Computed values

crystal	symmetry	system	functional	remark	result	expt.
tetragonal strontium titanate	No. 140	sulfur-for-oxygen substitution (S<sub>O</sub>) (6-fold site), 1-in-24 replacement	DFT-PBEsol	-	theoretical maximum gap around the Fermi energy 1.615 eV; theoretical HOMO-LUMO gap 1.615 eV	SrTiO3 (perovskite, I4/mcm): band gap = 3.25 eV (single crystal, 8 K, time-gated photoluminescence)
PdAgF<sub>6</sub>	No. 2	oxygen-for-fluorine substitution (O<sub>F</sub>) (site 1 of 6), 1-in-36 replacement	SevenNet-0 (machine-learned potential)	doubtful	substitution energy 2.15 eV	-
RuRhCo3	Cm	-	r²SCAN+rVV10	-	net spin moment 1.58 μB per atom	-
SrNi<sub>2</sub>F<sub>6</sub>	No. 12	-	DFT-PBEsol	-	highest spin moment of any atom 1.693 μB; median of the optical transition energies 11.60 eV	-
TaPt<sub>2</sub>Se<sub>3</sub>Te<sub>3</sub>	No. 8	(010) face, film 3.8 angstroms in thickness	DFT-PBEsol	-	density of states within about 0.2 eV of the Fermi energy 0.560 states/eV per atom	-
Ag<sub>8</sub>Cu	-	slab model of the (100) surface, ~9 Å slab cut parallel to {731} of the cubic parent structure, with Pd occupying the outermost Ag sites	BEEF-vdW	-	density of states within about 0.2 eV of the Fermi energy 0.319 states/eV per atom	-
magnesium boron nitride	No. 194	chromium-for-magnesium substitution (Cr<sub>Mg</sub>) (4-fold site), 1-in-18 replacement	DFT-HSE06	-	substitution energy 1.84 eV	-
Ca<sub>4</sub>ZnAl	No. 123	neutral zinc vacancy defect (Vac<sub>Zn</sub>), 24-atom host supercell	DFT-r2SCAN	-	average outward relaxation of the first-neighbor shell around the defect 0.014 angstrom; largest displacement of a host atom 0.014 angstrom	-
TaRuCoZn	No. 216	(110) face, film 12.7 angstroms in thickness	DFT-HSE06	-	density of states within about 0.2 eV of the Fermi energy 0.354 states/eV per atom	-
Sc<sub>4</sub>Cu<sub>2</sub>ZnAl	No. 166	neutral zinc-on-copper antisite defect (Zn<sub>Cu</sub>), relative to the pure elements, supercell of 32 atoms	DFT-HSE06	doubtful: it includes the strain energy of another functional's geometry	formation enthalpy -0.29 eV	-
PdCu2In	P4/mmm	Co substituting for Cu, 1 in 16	DFT-r2SCAN	-	substitution energy 0.48 eV	-
ZrReS<sub>4</sub>	No. 12	ultrathin sheet, layer count 2	DFT-r2SCAN	-	VBM depth below vacuum 5.92 eV	-
L12 NbRh<sub>3</sub>	-	aluminum-for-rhodium substitution (Al<sub>Rh</sub>), 16.7% Al doping	PBEsol+DMFT	-	highest long-lived on-site d-electron moment in the paramagnetic (PM) phase 0.125 μB; maximum instantaneous local moment of a d shell 1.713 μB	-
LiCdPSe<sub>4</sub>	No. 82	neutral cadmium-on-lithium antisite defect (Cd<sub>Li</sub>), relative to the pure elements, supercell of 35 atoms	TM	doubtful: it includes the strain energy of another functional's geometry	formation enthalpy 2.37 eV	-
CaRuPd2Ga4	R-3m	neutral Ga-on-Pd antisite, 32-atom cell	DFT (LDA)	-	density of states within about 0.4 eV of the Fermi energy 0.375 states/eV per atom	-
In<sub>3</sub>Al<sub>6</sub>BC<sub>2</sub>	No. 12	-	DFT-r2SCAN	-	theoretical energy band gap 0.00 eV	-